DFT results

[HSE06 hybrid DFT] Rb2Cd2SSe2 (C2/m), S_Se^{×} defect, 28-atom cell: theoretical largest Eg near the Fermi energy = 2.270 eV, theoretical E_LUMO − E_HOMO = 2.270 eV
[HSE06 hybrid DFT] Na2BaMgP2O8 (P-3), S substituting for O (5-fold site), 1 in 24: theoretical largest Eg near the Fermi energy = 6.002 eV, theoretical E_LUMO − E_HOMO = 6.002 eV
[HSE06 hybrid DFT] LiCu3TiTe4 (P-43m): theoretical largest Eg near the Fermi energy = 1.770 eV, theoretical E_LUMO − E_HOMO = 1.770 eV [experimental value: band gap 1.34 eV (powder, diffuse reflectance)]
[r²SCAN+SOC] Lu2O2Se (P63/mmc), Cu_i^{×} defect, 30-atom cell: theoretical largest Eg near the Fermi energy = 1.840 eV, theoretical E_LUMO − E_HOMO = 0.000 eV
[HSE06 hybrid DFT] Ba2UZnO6 (Fm-3m): theoretical largest Eg near the Fermi energy = 3.630 eV, theoretical E_LUMO − E_HOMO = 3.630 eV
[DD-RSH-CAM] SrPb2Ti3O9 (Pm): theoretical largest Eg near the Fermi energy = 4.082 eV, theoretical E_LUMO − E_HOMO = 4.082 eV
[HSE06 hybrid DFT] WMo3S4Se4 (Imm2), As_S defect (next to 2 Mo and 1 W), 12.5% As (remark: doubtful: the k-mesh, or the interpolation on it, may be too coarse): theoretical largest Eg near the Fermi energy = 0.675 eV, net μ_spin per cell = 0.250 μB, maximum site-projected spin moment = 0.044 μB
[r²SCAN0] In4GaAl2As7 (Cm), Sb substituting for As (site 3 of 7), 1 in 21: theoretical largest Eg near the Fermi energy = 2.023 eV, theoretical E_LUMO − E_HOMO = 2.023 eV
[r2SCAN meta-GGA] LiNbO3-type MgTiO3 (R3c), Te_Ti defect, 1 in 8: theoretical largest Eg near the Fermi energy = 2.159 eV, theoretical E_LUMO − E_HOMO = 2.159 eV [experimental value: undoped MgTiO3 (geikielite, R-3): band gap 3.7 eV]
[HSE06 hybrid DFT] MgAl2GeO6 (C2/c), Au substituting for Mg, 1 in 4: theoretical largest Eg near the Fermi energy = 2.262 eV, theoretical E_LUMO − E_HOMO = 1.980 eV, net μ_spin per cell = 1 μB, maximum site-projected spin moment = 0.524 μB
[N12-SX] LiScRhSb (F-43m), V_Sb^{×} defect, 64-atom cell: theoretical largest Eg near the Fermi energy = 0.725 eV, maximum site-projected spin moment = 0.179 μB
[HSE06 hybrid DFT] wurtzite GaAs (P63mc), Cl substituting for As, 1 in 24: theoretical largest Eg near the Fermi energy = 1.133 eV, theoretical E_LUMO − E_HOMO = 0.000 eV [experimental value: undoped GaAs (phase not stated): band gap 1.43 eV (E0 gap)]
[DSH] cubic perovskite BaSnO3, Mo_Sn defect, 1 in 7 (remark: doubtful: the run may have ended in a false, metastable or unconverged electronic or spin state): theoretical largest Eg near the Fermi energy = 2.086 eV, theoretical E_LUMO − E_HOMO = 0.000 eV, maximum site-projected spin moment = 1.349 μB [experimental value: undoped BaSnO3 (cubic perovskite, Pm-3m): band gap 3.17 eV (single crystal, 5 K, optical absorption)]
[r²SCAN+rVV10] Ac2ZnMnO6 (C2/m), neutral Mn-on-Ac antisite, 30-atom cell: theoretical largest Eg near the Fermi energy = 1.163 eV, theoretical E_LUMO − E_HOMO = 1.163 eV
[HSE06 hybrid DFT] Al5As4Sb (Cm): theoretical largest Eg near the Fermi energy = 1.520 eV, theoretical E_LUMO − E_HOMO = 1.520 eV
[HSE06 hybrid DFT] LiBaBO3 (P21/c), Ga_B defect, 1 in 8: theoretical largest Eg near the Fermi energy = 5.975 eV, theoretical E_LUMO − E_HOMO = 5.975 eV
[HSE06 hybrid DFT] chalcopyrite ZnSiP2 (I-42d): theoretical largest Eg near the Fermi energy = 1.977 eV, theoretical E_LUMO − E_HOMO = 1.977 eV [experimental value: band gap 2.1 eV (chalcopyrite, earlier experiments on single crystals)]
[SCAN+rVV10] BeCdSi2As4 (I-4): theoretical largest Eg near the Fermi energy = 1.410 eV, theoretical E_LUMO − E_HOMO = 1.410 eV
[HSE06 hybrid DFT] Li2BaGeO4 (I-42m), Ga substituting for Ge, 25% Ga: theoretical largest Eg near the Fermi energy = 4.791 eV, theoretical E_LUMO − E_HOMO = 0.000 eV, net μ_spin per cell = 1 μB, maximum site-projected spin moment = 0.203 μB
[r²SCAN50] NaCaLuH6 (P-6): theoretical largest Eg near the Fermi energy = 6.916 eV, theoretical E_LUMO − E_HOMO = 6.916 eV
[HSE06 hybrid DFT] Mg2Cd3STe4 (Cm), Cu substituting for Cd (site 1 of 3), 1 in 9: theoretical largest Eg near the Fermi energy = 1.710 eV, theoretical E_LUMO − E_HOMO = 0.000 eV
[MN15] InGa3P3As (R3m), Si_As defect, 1 in 4 (remark: doubtful): theoretical largest Eg near the Fermi energy = 0.631 eV, net μ_spin per cell = 0.000 μB, maximum site-projected spin moment = 0.000 μB
[HSE06+D3(BJ)] SnPt3S4Se4 (P-3m1), P_S defect (site 1 of 2), 1 in 16: theoretical largest Eg near the Fermi energy = 0.449 eV, theoretical E_LUMO − E_HOMO = 0.000 eV
[HSE06 hybrid DFT] BaRh2Si9 (P-1): theoretical largest Eg near the Fermi energy = 0.337 eV, theoretical E_LUMO − E_HOMO = 0.337 eV